{"compound": "hexagonal ZrTi2N(10-11) surface", "space_group": "P63/mmc, hexagonal", "method": "r2SCAN meta-GGA", "surface energy [J/m²]": 1.99}
{"compound": "LiCo2S4", "space_group": "Fd-3m", "method": "G0W0 from r2SCAN", "lifetime of electrons at 2 eV by G0W0 [fs]": 3.7, "inelastic mean free path of electrons at 2 eV by G0W0 [nm]": 0.9, "inelastic mean free path of electrons at 5 eV by G0W0 [nm]": 3.09, "lifetime of holes at 2 eV by G0W0 [fs]": 1.5, "inelastic mean free path of holes at 2 eV by G0W0 [nm]": 0.4}
{"compound": "HfSeS", "space_group": "P3m1", "method": "HSE06+D3", "magnetic moment [μB per atom]": 0.00}
{"compound": "tetragonal CaCo2Si3", "space_group": "I4/mmm, tetragonal", "method": "r2SCAN meta-GGA", "formation energy [eV per atom]": -0.37}
{"compound": "johannsenite (CaMnSi2O6)", "measured": "volume = 11.65 Å³/atom (diffraction)", "method": "r2SCAN+U", "volume [Å³ per atom]": 11.6}
{"compound": "monoclinic K2LiBO3", "space_group": "C2, monoclinic", "measured": "density = 2.5 g/cm³ (single crystal, calculated from the measured cell, X-ray diffraction)", "method": "r2SCAN meta-GGA", "density [g/cm³]": 2.53, "energy above competing phases [meV/atom]": -13, "cohesive energy [eV/atom]": 4.80}
{"compound": "Cu2ZnSiSe2S2", "space_group": "Pmn21", "method": "r2SCAN meta-GGA", "volume [Å³ per atom]": 19.4}
{"compound": "monoclinic IrSbSe4", "space_group": "C2/m, monoclinic", "method": "r2SCAN+rVV10", "formation energy [eV per atom]": -0.36}